Computed values

When Al3PtNi2 (Cmmm) is calculated with PBEsol, the volume is 12.7 Å³/atom.
We ran PET-OMat-S (machine-learned potential) on Zn2Mg2S3Te (R3m) and found that its volume is 24.0 Å³/atom.
We ran r2SCAN on MoPbF6 (P312) ([0001] axis strained uniaxially by -3%) and found that its volume is 17.1 Å³/atom.
We ran PBEsol on Sn3Si4C3 (R3m) and found that its volume is 17.6 Å³/atom.
We ran PBEsol on Ti3Te4 (P6_3/m) and found that its volume is 25.2 Å³/atom.
When MgIrSrBa (R3m) ((0001)-plane biaxial strain: -1.2%) is calculated with MACE-MPA-0 (machine-learned potential), the volume is 36.0 Å³/atom.
We ran r2SCAN on GaIr2Ti (I4/mmm) ([001] axis strained uniaxially by -2%) and found that its volume is 14.2 Å³/atom.
When AuW3 (Pm-3n) ([111] axis strained uniaxially by -1.6%) is calculated with SevenNet-l3i5 (machine-learned potential), the volume is 16.5 Å³/atom.
When Ga6CoBa (P4/mmm) (at p = 10 GPa) is calculated with r2SCAN, the volume is 17.2 Å³/atom.
We ran r2SCAN on Sc3Y3C2 (C2) and found that its volume is 22.6 Å³/atom.
When Si5Ge4Sn (Imm2) ([001] axis strained uniaxially by -2.4%) is calculated with r2SCAN, the volume is 22.2 Å³/atom.
We ran r2SCAN on TaSi7C8 (P3m1) and found that its volume is 10.8 Å³/atom.
We ran rev-vdW-DF2 on Hf3S3Se2Te (Cm) and found that its volume is 24.3 Å³/atom.
Experiment gives C8H8Br4 (P21/c) at ambient pressure a volume of 13.40 Å³/atom (173 K, diffraction). When C8H8Br4 (P2_1/c) (at p = 0.5 GPa) is calculated with r2SCAN+D3(BJ), the volume is 12.6 Å³/atom.
When Ga3NiMg2 (R-3m) is calculated with PBEsol, the volume is 15.9 Å³/atom.
When Cd2Zn2HgSTe4 (P1) (ordered, space group P1, 67% unlike pairs) is calculated with HSE06, the volume is 30.4 Å³/atom.
When Ge3PbC4 (Pm) is calculated with r2SCAN, the volume is 15.2 Å³/atom.
In experiments on CB4Cl6O (R3m) at ambient pressure, the volume is 22.69 Å³/atom (292 K, diffraction). When CB4Cl6O (R3m) (at p = 0.5 GPa) is calculated with MACE-MPA-0+D3(BJ) (machine-learned potential) (remark: doubtful: it relaxed to a cell whose proportions differ from the given one's by over 8%), the volume is 21.0 Å³/atom.
When FeRuP2 (P2_1/m) is calculated with PBEsol, the volume is 12.1 Å³/atom.
We ran LDA on scandium digermanate (Sc2Ge2O7) (C2/m) (at p = 9 GPa) and found that its volume is 11.4 Å³/atom.
When Cr2ScGe2 (I4/mmm) ((001)-plane biaxial strain: -0.5%) is calculated with r2SCAN, the volume is 16.7 Å³/atom.
When Ca2Sr2SiGe (P-4m2) (at 3 GPa) is calculated with PBEsol, the volume is 30.5 Å³/atom.
When Al3Ga3Sb4As2 (P3m1) is calculated with SG4, the volume is 26.7 Å³/atom.
We ran CHGNet 0.3.0 (machine-learned potential) on AlGa3PAs3 (P3m1) ((10-10)-plane biaxial strain: +2%) and found that its volume is 23.2 Å³/atom.